ZnIn2GeP4 in I-42m
functional: r²SCAN+rVV10
B_0: 77 GPa

CrSCl in Pmmn
functional: r²SCAN+rVV10
atomic volume: 19.9 Å^3/atom

NiBeP in No. 62
functional: r²SCAN
magnetic moment: 0.00 μB/atom

Ba9As2Se6 in No. 58
functional: r²SCAN
ΔE_f: -2.06 eV atom⁻¹

Ga2SiTe in No. 122
functional: HSE06+D3
atomic volume: 24.9 Å^3/atom

BaYRu4As4 in No. 123
functional: r²SCAN
Wulff-averaged surface energy: 1.08 J m-2
percentage area of the main crystallographic form in the equilibrium habit: 30 %
flatness of the equilibrium crystal shape: 1.84
Wulff shape elongation: 1
equilibrium crystal shape (ECS) sphericity Ψ: 0.90
formation energy E_f of 5 nm NPs: -0.615 eV atom⁻¹

La2HfN2S2 in No. 142
functional: r²SCAN
B_0: 105 GPa

Ti3WCo2O in No. 227
functional: r²SCAN
calculated band gap: 0.00 eV

CaPb2Y7Bi6Te24 in No. 160
functional: r²SCAN+rVV10
magnetic moment: 0.00 μB/atom

BaY4Ge5 in No. 63
functional: r²SCAN
ΔE_f: -0.90 eV atom⁻¹

Ca2PbZrSi2O10 in No. 2
functional: r²SCAN
density: 4.77 g/cm^3
ΔE vs. competing phases: 10 meV atom⁻¹
cohesion energy: 6.07 eV atom⁻¹

NdTaO4 in No. 82
functional: r²SCAN
atomic volume: 14.1 Å^3/atom
experiment: NdTaO4 (C2/c): volume = 13.06 Å³/atom (diffraction)

Sc2ZrN3 in No. 194
functional: r²SCAN
atomic volume: 11.6 Å^3/atom

KPb5AlO12 in No. 12
functional: r²SCAN
magnetic moment: 0.00 μB/atom

Na2Sr4(O2)5 in No. 14, gap: G0W0
functional: G0W0 from r²SCAN
calculated minimum direct G0W0 band gap without excitonic effects: 6.16 eV

Al2SiSe in No. 33, (120)-oriented surface
functional: r²SCAN
surface energy γ: 0.71 J m-2

Hg2PdAu2F18 in No. 147
functional: HSE06
calculated band gap: 3.70 eV

MgIn4Sn in P-6m2
functional: r²SCAN+rVV10
ΔE_f: 0.02 eV atom⁻¹

Rb3BiO in No. 8, (20-1)-oriented surface
functional: r²SCAN+rVV10
remark: may be polar
surface energy γ: 0.24 J m-2

Ba3Ru8O24 in No. 10
functional: r²SCAN
density: 4.97 g/cm^3
ΔE vs. competing phases: 47 meV atom⁻¹
cohesion energy: 5.01 eV atom⁻¹

Zr3Re10N20 in No. 51
functional: r²SCAN
density: 10.56 g/cm^3
ΔE vs. competing phases: 2 meV atom⁻¹
cohesion energy: 6.21 eV atom⁻¹
electronic density of states at the Fermi level N(E_F): 0.15 per eV per atom

cubic Laves phase YCo2 in Fd-3m, no spin
functional: r²SCAN
calculated band gap: 0.00 eV
experiment: YCo2 (Fd-3m): band gap = 0 eV (a metal, no gap)

LaTiClF6 in No. 11
functional: HSE06
calculated band gap: 4.51 eV

BaPb3-type YAl3, elements: metals
functional: r²SCAN
formation energy E_f of the most favorable swap defect between two different elements: 3.24 eV

Cs2Zr7Ta2C6Bi4 in R-3
functional: r²SCAN
atomic volume: 22.3 Å^3/atom

ordered Hg0.25Cd0.75Ge0.5Si0.5P2 in No. 81
functional: r²SCAN
density: 4.69 g/cm^3
ΔE vs. competing phases: 3 meV atom⁻¹
cohesion energy: 3.18 eV atom⁻¹

SnF4 in I4/mmm
functional: r²SCAN+rVV10
magnetic moment: 0.00 μB/atom

HoHfPt6 in No. 123
functional: r²SCAN
modulus of rigidity (G): 95 GPa
modulus of elasticity in tension: 248 GPa

Tl3YO6 in Ia-3
functional: r²SCAN
density: 8.82 g/cm^3
ΔE vs. competing phases: 32 meV atom⁻¹
cohesion energy: 4.26 eV atom⁻¹

CaLaTaO4F2 in C2/c
functional: r²SCAN
magnetic moment: 0.00 μB/atom

BiInO3 in No. 87
functional: r²SCAN
density: 7.14 g/cm^3
ΔE vs. competing phases: 161 meV atom⁻¹
cohesion energy: 4.02 eV atom⁻¹

ordered CdTe0.8S0.2 in No. 160, (11-20)-oriented surface
functional: r²SCAN+rVV10
surface energy γ: 0.35 J m-2